Crystal	Space group	System	Theory	Remark	Result	experiment
TiNbMoIr intermetallic	#216	-	HSE06 hybrid DFT	-	atomic volume 16 Å³/atom	-
RbPtO6I	#149	(11-20)-plane biaxial strain: +1.6%	r2SCAN meta-GGA	-	(11-20) out-of-plane strain -1.019 %	-
InB4PSb2As2	#1	-	r2SCAN+rVV10	-	E_form 0.2 eV/atom	-
CdBe4S2Se3	#160	-	r2SCAN meta-GGA	-	ε(0) 8	-
Ga3As2Sb	#186	using the Al3As2Sb cell parameters	HISS	-	calculated direct band gap 0.540 eV	-
MgTiRu2	P4/mmm	-	MS-PBEl	-	N(E) within ~0.2 eV of EF 0.920 states/eV per atom; mean carrier speed at the Fermi energy 3.947 10⁵ m/s	-
scandium zirconium nitride Sc2ZrN3	#71	-	r2SCAN meta-GGA	-	E_form -2.2 eV/atom	-
SnPb3Se2Te2	#42	-	DFT-LDA	doubtful: it includes the strain energy of another functional's geometry	E_form -0.4 eV/atom	-
NaAgYInI6	R3	-	DFT (PBEsol)	-	ε(0) 12	-
W2Au3Zn intermetallic	#123	-	DFT (PBEsol)	-	atomic volume 16 Å³/atom	-
NiAs-type PtSn	#194	+1.6% equibiaxial strain in (11-20), other strain components zero	DFT (PBEsol)	without LO-TO splitting	ω_max(Γ) 172 cm^-1	-
KNa4CuO2Se	#123	under uniaxial strain of +3% in the [001] direction	HSEsol	-	calculated direct band gap 2.697 eV	-
AgCuHgPbTe4	I-4	-	DFT (PBEsol)	-	E_form -0.1 eV/atom	-
Pd2Mg3 intermetallic	#164	-	DFT (PBEsol)	-	calculated energy gap 0.0 eV	-
In3As2S	#164	-	DFT (PBEsol)	-	atomic volume 22 Å³/atom	-
MgCd5S2Te4	#156	at a pressure of 3 GPa	HSE06 hybrid DFT	-	unit-cell edge length a 4.377 Å; cell length c 21.47 Å; density 5.412 g/cm3; mean nearest-neighbour distance 2.621 Å; shortest Cd–neighbor distance in the first coordination shell 2.503 Å; maximum first-shell bond length around cadmium 2.791 Å	-
Ag2InBS4	#82	(001)-plane biaxial strain: +1%	r2SCAN meta-GGA	without LO-TO splitting	ω_max(Γ) 594 cm^-1	-
ordered Ba0.5Sr0.5SnS2	#10	using the BaSrSn2Se4 cell parameters	GW (G0W0 from HSE06)	-	calculated direct band gap 2.217 eV	-
Mg3ZrRh4 intermetallic	#123	-	MS1	-	N(E) within ~0.2 eV of EF 0.351 states/eV per atom	-
yttrium indium bismuth oxide Y2InBiO7	#40	-	MACE-MPA-0 (machine-learned potential)	-	E_form -2.4 eV/atom	-
RuIr3 intermetallic	#221	-	r2SCAN meta-GGA	-	E_form 0.0 eV/atom	-
La2RuCuC	P4/mmm	-	SevenNet-0 (machine-learned potential)	-	lowest optical-branch frequency at the BZ center (negative for an imaginary mode) -69.40 cm^-1	-
ordered Hg0.6Zn0.4S0.2Te0.8	#8	-	r2SCAN meta-GGA	-	density 6.945 g/cm3; mean nearest-neighbour distance 2.607 Å; unit-cell edge length a 14.64 Å; lattice constant b 4.423 Å; cell length c 10.81 Å; conventional-cell β 119.4 degrees	-
Cr2Mn3Al intermetallic	#123	at a pressure of 5 GPa	HSE06 hybrid DFT	-	N(E) within ~0.2 eV of EF 0.221 states/eV per atom	-
wurtzite GaN	P63mc	+1% biaxial strain in the (10-10) plane	PBEsol+D3	-	calculated energy gap 1.8 eV	unstrained GaN (wurtzite, P63mc): band gap 3.4 eV (at Γ)
Ga2AlN2P	#44	(100)-plane biaxial strain: +1%	B1WC	-	calculated direct band gap 1.049 eV	-
AuBiS2	R-3m	-	r2SCAN+D4	-	electron effective mass 0.26 m0	-
ordered MgSnP0.5As1.5	#5	-	DFT (PBEsol)	-	E_form -0.3 eV/atom	-
CsCl-type ruthenium aluminide	-	-	HSE06 hybrid DFT	-	atomic volume 13 Å³/atom	volume 13.39 Å³/atom (diffraction)
strontium copper oxide Sr2CuO4	#139	at a pressure of 8 GPa	DFT (PBEsol)	-	atomic volume 12 Å³/atom	-
AuGe2SiP4	#42	-	PBEsol+D3	doubtful: it includes the strain energy of another functional's geometry	E_form 0.0 eV/atom	-
W4Ag	I4/m	-	WC	doubtful: it includes the strain energy of another functional's geometry	E_form 0.5 eV/atom	-